Computed values

ScTiCu4Al2 in P4/mmm by SOGGA11 → energy of formation -0.4 eV per atom
Hf₂Si in I4/mcm, (001) plane strained biaxially by -1.2% by r2SCAN → strain normal to the (001) plane 0.645 %
InGaN₂ in I4̄2d, (001) plane strained biaxially by -0.5% by r²SCAN0 → theoretical band gap 2.4 eV [observed: In0.5Ga0.5N (alloy, wurtzite, P63mc): band gap 1.75 eV (film, 295 K, optical absorption)]
VTaCN in P6̄m2 by MACE-MPA-0 (machine-learned potential) → elastic constant C11 161.6 GPa, elastic constant C12 161.7 GPa, elastic constant C13 115.2 GPa, elastic constant C33 428.5 GPa, elastic constant C44 65.18 GPa